clausthalite (PbSe), neutral missing lead atom, 32-atom cell by PBE (remark: doubtful) → net μ_spin per cell 0.326 μ_B, largest on-site spin moment 0.020 μ_B
NbCo3 in P63/mmc, (0001) surface, 8.3 Å film by PBE → average nearest-neighbor distance ⟨dNN⟩ 2.483 Å, slab thickness between the outermost nuclei 6.133 Å, minimum interatomic distance 2.452 Å
ordered WS1.5Se0.5 in Cm, No. 8, two-dimensional crystal, 2 layers by PBE+D3(BJ) (remark: doubtful) → valence band maximum below the vacuum level 5.51 eV
ordered In0.5Ga0.5P0.5As0.5 in R3m, No. 160 by HSE06 → calculated smallest direct gap 0.479 eV
Ga2AlN3 in P3m1, No. 156, neutral missing gallium atom (site 1 of 2), 24-atom cell, from the pure elements by MACE-MPA-0+D3(BJ) (machine-learned potential) → E_form 7.49 eV
PbSn4Se5 in I4/mmm, No. 139, (100) surface plane, 6.3 Å film by LDA → work function 4.42 eV
Mg2Cd in Cmcm, No. 63, (001) surface plane, 12.6 Å film by PBE → work function 3.81 eV
Al5InSe4S2, two-dimensional crystal by PET-OMAD-S (machine-learned potential) → ΔEf -0.67 eV per atom
ordered Al0.5Ga0.5B2N3 in Pm, No. 6 by r²SCAN → cell length a 4.780 Å, lattice parameter b 2.765 Å, lattice parameter c 6.830 Å
Sb2SSeI2 in Pmn2_1, No. 31, lead-on-antimony substitution (5-fold site), 1 in 8 by PBE+D3(BJ) → cell length a 4.065 Å, lattice parameter b 8.597 Å, lattice parameter c 10.27 Å, average distance from the dopant site to its 5 nearest neighbors 3.044 Å, ΔV_atom/V_atom 0.338 %
CaF2 in Pnma, No. 62, (010) surface plane, 3.6 Å film by r²SCAN → γ_surf 0.44 J m-2; vs lab value: CaF2 (Fm-3m): surface energy 0.45 J/m² (experimental)
W3GeSi5 in Fmm2, As substituting for Si (next to 3 Ge, 2 Si and 5 W), 1 in 15 by LAK → electronic DOS in a window of about ±0.4 eV centered on the Fermi energy 0.136 states/eV per atom
FeB-type TiSi, (010) surface plane, 3.6 Å film by PET-OMat-S (machine-learned potential) → γ_surf 1.90 J m-2
Fe2Ni3Zn in P4/mmm, No. 123, platinum-on-nickel substitution (site 2 of 4), 8.33% Pt by r²SCAN → electronic DOS in a window of about ±0.4 eV centered on the Fermi energy 0.548 states/eV per atom, spin polarisation near the Fermi level -46.46 %, net μ_spin per cell 28.46 μ_B, largest on-site spin moment 2.974 μ_B
BiSbTe3, neutral bismuth-on-tellurium antisite (next to 2 Bi and 1 Sb) in a sheet, 20-atom cell by SCAN (remark: doubtful: the moment doesn't fit the electron count, so bands are partly filled on this k-mesh) → net μ_spin per cell 0.833 μ_B, largest on-site spin moment 0.102 μ_B
1T-HfSe2, two-dimensional crystal, 1 layer by PBE+D3(BJ) → ΔEf -1.23 eV per atom
BiVS4 in P-6m2, No. 187, cadmium-on-bismuth substitution, 1 in 4 by PBE+D3(BJ) → electronic DOS in a window of about ±0.4 eV centered on the Fermi energy 0.751 states/eV per atom, spin polarisation near the Fermi level -6.19 %, net μ_spin per cell 1.732 μ_B, largest on-site spin moment 0.502 μ_B
wurtzite Si0.5Ge0.5 by HSE06@PBE → calculated VBM–CBM gap 0.97 eV; vs lab value: Si0.5Ge0.5 (alloy, amorphous): optical gap 1.45 eV (film, hydrogenated a-Si,Ge:H, about 50 at.% Ge, glow discharge, Tauc plot)
ordered Al0.25Ga0.75Te, two-dimensional crystal by SCAN (remark: doubtful: it includes the strain energy of another functional's geometry) → ΔEf -0.29 eV per atom
L12 PtNi3 by PBEsol → electronic DOS in a window of about ±0.2 eV centered on the Fermi energy 1.621 states/eV per atom, spin polarisation near the Fermi level -69.50 %, largest on-site spin moment 0.722 μ_B
CaMg3Cl8 in C2/m, No. 12 by PBE+D3(BJ) → ΔEf -2.13 eV per atom
Bi3SbTe6, neutral antimony-on-bismuth antisite (site 1 of 3) in a sheet, 20-atom cell by PBE → valence band maximum below the vacuum level 5.25 eV
Ti2CoAl3 in P4mm by PBEsol → atomic volume 14.5 Å3/atom
CeTe3 in Cmcm, No. 63 by PBE+D3(BJ) → atomic volume 29.8 Å3/atom; vs lab value: CeTe3 (Ama2): volume 31.13 Å³/atom (diffraction)